First-principles data

At the revTPSS level, CuNCO (space group Cm) (remark: doubtful: it includes the strain energy of another functional's geometry) shows a ΔH_f of -0.13 eV/atom.

According to r2SCAN, AgSnAs (space group #5) has a theoretical bandgap energy of 0.00 eV.

At the r2SCAN level, Bi₂InO₄F (space group #12) (-0.8% biaxial strain in the (001) plane) shows a cell volume per atom of 13.9 Å3/atom.

According to r2SCAN, Sc₄PtNi₂Al (space group #166) has a N(E) within ~0.2 eV of E_F of 0.614 states/eV per atom.

At the r2SCAN+rVV10 level, beta-PbO (+1% uniaxial strain along [010]) shows a strong-absorption onset (α = 10 μm⁻¹) of 2.983 eV, a reflectance R at λ = 589 nm of 22.23 %, an optical constant n at 589 nm of 2.784, an extinction coefficient κ (λ = 589 nm) of 0.000, an optical constant n at 193 nm of 1.944 and an extinction coefficient κ (λ = 193 nm) of 1.550. As measured, unstrained PbO (Pbcm) has a refractive index of 2.61 (mineral optics).

At the PET-MAD-S 1.6 (machine-learned potential) level, PbTe (space group #194) (started as NiAs type) shows a stiffness matrix element C44 of 33.24 GPa, a Hill-averaged Poisson ratio of 0.281, a polycrystalline longitudinal sound velocity of 2.888 km/s, a v_t (polycrystal) of 1.594 km/s and a Debye temperature from elastic wave velocities of 161.0 K. In experiments on PbTe (Fm-3m), the Poisson's ratio is 0.26. In experiments on PbTe (NaCl type, Fm-3m), the longitudinal speed of sound is 2900 m/s, or 2.9 km/s and the transverse speed of sound is 1600 m/s. In experiments on PbTe (rock salt, Fm-3m), the Debye temperature is 176.7 K (0 K, from elastic constants, ultrasonic wave velocity).

According to rev-vdW-DF2, Li2IrBr2Cl4 (space group P-1) (+1% biaxial strain in the (001) plane) has a N(E) within ~0.2 eV of E_F of 0.793 states/eV per atom, an energy relative to the unstrained structure of 0.570 meV per atom and a direction-averaged in-plane stress σ_ip (positive for tension) of 0.549 GPa.

At the r2SCAN level, Sc₄C₃ (space group #220) shows a cell volume per atom of 13.4 Å3/atom.